LDA predicts that 2H-WSSe has a V/N of 18.2 Å3/atom.
PBE gives Ba3SrO4 [Pm-3m] ([001] axis strained by +4.5%, remaining dimensions unchanged) a mean NN distance of 2.742 angstrom, a minimum first-shell distance around O of 2.742 angstrom and a distance from O to its farthest first-shell neighbor of 2.866 angstrom.
LDA predicts that InNbS4 [P-6m2] has a theoretical VBM–CBM gap of 0.00 eV.
PBE gives Co4Cu3Al7 [P3m1] a ΔH_f of -0.09 eV per atom.
WC predicts that D023 ZrAl3 has an average DOS within approximately ±0.2 eV of the Fermi level of 0.266 states/eV per atom.
PBEsol gives MoP [P63/mmc] (-1.5% uniaxial strain along [1-100]) a mean transverse strain ε_trans of 0.388 %.
PBEsol gives Ba2ZrTiO6 [Fm-3m] (under biaxial strain of +1.6% in the (110) plane) (remark: without LO-TO splitting) an ω_max(Γ) of 756 cm-1.
PBE predicts that Ti2VMoN4 [Cm] has a minimum first-shell distance around V of 2.018 angstrom and a distance from V to its farthest first-shell neighbor of 2.217 angstrom.
WC gives PdPtNi6 [P4/mmm] (remark: doubtful: it includes the strain energy of another functional's geometry) a ΔH_f of 0.00 eV per atom.
optB86b-vdW predicts that hexagonal diamond Si [P63/mmc] (+1.5% biaxial strain in the (0001) plane) has a V/N of 20.8 Å3/atom. Experiment gives unstrained Si (Fd-3m) a volume of 20.02 Å³/atom (diffraction).
LDA predicts that Sc2GaAlO6 [P-6m2] (at 4 GPa) has a V/N of 10.2 Å3/atom.
SevenNet-0 (machine-learned potential) gives GaNbO4 [Pmc21] (+1.5% shear strain between [100] and [010]) a strain energy of 0.448 meV atom⁻¹ and a shear stress τ of 0.556 GPa.
PBEsol predicts that TiCo2NiSi2 [Pmc2_1] (uniaxially strained by -1.5% along [100]) has a V/N of 11.4 Å3/atom.
r²SCAN+rVV10 gives PdPt2Ni2 [Imm2] an average DOS within approximately ±0.2 eV of the Fermi level of 1.030 states/eV per atom, a DOS spin polarization near E_F of -65.24 % and a highest spin moment of any atom of 0.968 μB.
PBE gives RbFe2S3 [Cmcm] a magnetic moment of 0.16 μB per atom.
revPBE predicts that WVN2 [P4/mmm] (at 2.5 GPa) has an average DOS within approximately ±0.2 eV of the Fermi level of 0.711 states/eV per atom.
PBE predicts that hexagonal CsMgCl3 [P6_3/mmc] (under biaxial strain of +1% in the (0001) plane) has a theoretical smallest direct gap of 5.056 eV. When unstrained CsMgCl3 (P63/mmc) is measured, the band gap is 8.5 eV.
PBE+U predicts that MgFe10ZnO16 [Cm] has a highest spin moment of any atom of 4.300 μB.
MACE-MPA-0 (machine-learned potential) predicts that BaZn2PAs [P3m1] has a ΔH_f of -0.64 eV per atom.
PET-OMAD-S (machine-learned potential) gives Ge11Sn3 [Cm] a lowest optical-branch frequency at the BZ center (negative for an imaginary mode) of 44.53 cm-1.
MACE-MPA-0+D3(BJ) (machine-learned potential) predicts that Ge3Zn5O8 [Pm] has a ΔH_f of -1.37 eV per atom.
CHGNet 0.3.0 (machine-learned potential) predicts that orthorhombic NiGe (uniaxially strained by -0.8% along [100]) has a strain energy of 0.159 meV atom⁻¹ and an applied uniaxial stress (σ > 0 for tension) of -0.437 GPa.
revPBE predicts that Li3Au [Fm-3m] has an elastic constant C44 of 27.74 GPa and a Poisson's ratio from the Hill-averaged bulk and shear moduli of 0.356.
PW91 predicts that Al2AsSb [C222] has a theoretical smallest direct gap of 1.151 eV.
LDA (VWN) predicts that MoPBr [P-6m2] (at 6 GPa) has an average DOS within approximately ±0.2 eV of the Fermi level of 0.763 states/eV per atom.
SCAN predicts that Al2SeS [Pmn2_1] has a theoretical smallest direct gap of 2.023 eV.
SevenNet-l3i5 (machine-learned potential) gives In2HfSiO7 [Cm] a lowest optical-branch frequency at the BZ center (negative for an imaginary mode) of 68.62 cm-1.
r2SCAN gives Cu3Au-type TiPt3 a lattice parameter along the a axis of 3.925 angstrom, a calculated density of 17.39 g/cm3, a mean NN distance of 2.775 angstrom, a minimum first-shell distance around Ti of 2.775 angstrom and a distance from Ti to its farthest first-shell neighbor of 2.775 angstrom. In the lab, TiPt3 (Pm-3m) shows a = 3.898 Å (L1_2, 298 K).
PBEsol predicts that ScAl3C3 [P63/mmc] has an elastic constant C44 of 151.2 GPa, a Poisson's ratio from the Hill-averaged bulk and shear moduli of 0.180, an aggregate compressional wave velocity V_P of 10.42 km s⁻¹, a polycrystalline transverse sound velocity of 6.513 km s⁻¹ and a θ_D from elastic constants of 945.9 K.
r2SCAN predicts that AlRh2 [I4/mmm] (remark: without LO-TO splitting) has an ω_max(Γ) of 352 cm-1.
PBE gives La2FeAlO6 [C2/m] a lattice parameter along the a axis of 9.549 angstrom, a b lattice parameter of 5.501 angstrom, a unit cell dimension c of 5.556 angstrom, a calculated density of 6.371 g/cm3, a mean NN distance of 2.033 angstrom and an interaxial angle β in the conventional cell of 125.4 deg.
PBE+D3(BJ) gives Sc2Se2Te [R3m] an elastic constant C33 of 56.30 GPa and an elastic constant C44 of 16.41 GPa.